Computed values

cubic TiAl7 [#225] (ε_biax = +1% in the (001) plane) was studied in DFT (LDA), where its volume equals 15.5 Å³/atom.
ZrSn3Se8 [P-3m1] was studied in PET-OMat-S+D3(BJ) (machine-learned potential), where its volume equals 25.5 Å³/atom.
WCo5 [Cmmm] was studied in EAM (force field) (remark: doubtful: it relaxed to a cell whose proportions differ from the given one's by over 8%), where its volume equals 12.0 Å³/atom.
Within r²SCAN+SOC, SrCu2GeSb2 [P-3m1] is found to have a volume of 22.7 Å³/atom.
HfTiMo2Si4 [Pmm2] (at 1.5 GPa) was studied in DFT (r2SCAN), where its volume equals 15.2 Å³/atom.
Within DFT (r2SCAN), MgB2S4 [I4/m] is found to have a volume of 17.4 Å³/atom.
Within DFT (r2SCAN), monoclinic Sr2Ta3O8 [#12] is found to have a volume of 14.5 Å³/atom.
Within DFT (PBEsol), monoclinic Cu2InAlO4 [#10] (external pressure of 3 GPa) is found to have a volume of 11.5 Å³/atom.
Within SevenNet-0 (machine-learned potential), rhombohedral TlLi2BiCl6 [#148] is found to have a volume of 29.8 Å³/atom.
trigonal NbWCN [#156] (external pressure of 12 GPa) was studied in SevenNet-0 (machine-learned potential), where its volume equals 10.6 Å³/atom.
Within DFT (PBEsol), cubic La3RuPb [#221] is found to have a volume of 31.3 Å³/atom.
Ru2PdNiSiGe3 [P1] (P1 order with 50% unlike pairs) was studied in DFT (r2SCAN), where its volume equals 14.4 Å³/atom.
Within hybrid DFT (HSE06), tetragonal CuAuLi8 [#88] (ε_biax = -1% in the (001) plane) is found to have a volume of 16.2 Å³/atom.
Within DFT (r2SCAN), VO2(R) (uniaxially strained by -1.5% along [110]) is found to have a volume of 9.6 Å³/atom. Measurements on unstrained VO2 (P42/mnm) find a volume of 9.77 Å³/atom (diffraction).
orthorhombic BaOsN3 [#26] was studied in DFT (r2SCAN), where its volume equals 18.8 Å³/atom.
Within DFT (PBEsol), rhombohedral NaBiCl6 [#166] is found to have a volume of 32.4 Å³/atom.
Within MACE-MPA-0 (machine-learned potential), triclinic CoRh3Sb4P4 [#1] is found to have a volume of 18.3 Å³/atom.
tetragonal CsRbOsO4 [#82] was studied in DFT (r2SCAN), where its volume equals 26.9 Å³/atom.
Within DFT (PBEsol), orthorhombic Mg5Co6Al [#71] is found to have a volume of 13.2 Å³/atom.
hexagonal NpBr3 [#176] was studied in DFT (r2SCAN), where its volume equals 30.5 Å³/atom. Experimentally, it has a volume of 29.73 Å³/atom (diffraction).
Within SCAN, trigonal InGaPSb [#156] is found to have a volume of 26.9 Å³/atom.
Within MACE-MPA-0 (machine-learned potential), tetragonal K2TaAlO6 [#123] (ordering with P4/mmm symmetry, 33% of pairs unlike) is found to have a volume of 12.6 Å³/atom.
Within r²SCAN+D3(BJ), C12H18Cd2Cl4N6S2 [P-1] is found to have a volume of 11.9 Å³/atom. When it is measured, the volume is 12.17 Å³/atom (150 K, diffraction).
tetragonal Co5Pt2PdNi2 [#123] was studied in DFT (PBEsol), where its volume equals 11.9 Å³/atom.
rhombohedral LiInO2 [#166] was studied in hybrid DFT (HSE06), where its volume equals 13.4 Å³/atom.
Within rev-vdW-DF2, Sn2PtSe6 [C2/m] (-1% biaxial strain in the (001) plane) is found to have a volume of 24.1 Å³/atom.
Within DFT (PBEsol), monoclinic Nb2V2Pt [#6] (ordering with Pm symmetry, 52% of pairs unlike) is found to have a volume of 15.1 Å³/atom.
Within r²SCAN+D3(BJ), triclinic C8H8OS2 [#2] (ε_biax = +1% in the (001) plane) is found to have a volume of 10.4 Å³/atom. As measured, unstrained C8H8OS2 (P-1) has a volume of 10.56 Å³/atom (123 K, diffraction).
Within MACE-MPA-0 (machine-learned potential), orthorhombic In6N3P2As [#25] is found to have a volume of 17.4 Å³/atom.
tetragonal Pb4SbAsBr2 [#119] was studied in PET-OMat-S (machine-learned potential), where its volume equals 34.5 Å³/atom.
Within SOGGA, CsUF6 [R-3] is found to have a volume of 19.4 Å³/atom. Experiment gives it a volume of 19.58 Å³/atom (diffraction).
rhombohedral Ti2Te3 [#148] (ε_biax = -3% in the (10-10) plane) was studied in DFT (r2SCAN), where its volume equals 24.3 Å³/atom.